DFT results

Calculations on RbKCu2C4 in P-4m2 with hybrid DFT (HSE06) yield a volume of 24.8 Å³/atom.

Calculations on Fe5PtNi6 in Cmmm with DFT (PBEsol) yield a volume of 11.2 Å³/atom.

Calculations on Mo2Ga2C in P63/mmc (under uniaxial strain of -1.6% in the [0001] direction) with SevenNet-l3i5 (machine-learned potential) yield a volume of 14.8 Å³/atom.

With HSE03, we obtain for Cu2Ag7 in P-31m a volume of 16.6 Å³/atom.

Calculations on hexagonal WC in P-6m2 (+1.2% uniaxial strain along [1-100]) with DFT (LDA) yield a volume of 10.2 Å³/atom. In the lab, unstrained WC (P-6m2) shows a volume of 10.38 Å³/atom (diffraction).

Calculations on Cu2Al3 in P-3m1 with DFT (r2SCAN) yield a volume of 14.5 Å³/atom.

With r2SCAN+rVV10, we obtain for CoAg2Cu2Al5 in Cm a volume of 14.7 Å³/atom.

Calculations on Mn3Fe7Ni2Pd2 in P4mm with SevenNet-l3i5 (machine-learned potential) yield a volume of 11.7 Å³/atom.

Calculations on FeCoPd4Ni5 in Cm (-1.5% (001) biaxial strain) with DFT (PBEsol) yield a volume of 12.0 Å³/atom.

Calculations on Sc3Ag3CrSe8 in R-3m with PET-OMat-S (machine-learned potential) yield a volume of 23.0 Å³/atom.

Calculations on iron distannide in I4/mcm (-2.4% (001) biaxial strain) with WC yield a volume of 17.6 Å³/atom. Measurements on unstrained FeSn2 (I4/mcm) find a volume of 18.92 Å³/atom (295 K, diffraction).

With vdW-DF3-opt2, we obtain for SrN6 in P21/m a volume of 14.1 Å³/atom.

Calculations on alpha-Fe2O3 in R-3c (at 10 GPa) with DFT (PBEsol) yield a volume of 8.2 Å³/atom. As measured, Fe2O3 (R-3c) at ambient pressure has a volume of 10.04 Å³/atom (diffraction).

Calculations on IrCu11 in P-62m with DFT (r2SCAN) yield a volume of 11.8 Å³/atom.

Calculations on Ti4W5 in P-3m1 (-2% (10-10) biaxial strain) with EAM (force field) yield a volume of 16.2 Å³/atom.

With DFT (PBEsol), we obtain for ordered InAs0.25Sb0.75 in I-42m a volume of 32.9 Å³/atom.